We ran r2SCAN+D4 on Ba2V2Te2O11 (P21/m) and found that its atomic volume is 16.1 Å³ per atom. In the lab, Ba2V2Te2O11 (P21/m) shows a volume of 16.18 Å³/atom (293 K, diffraction).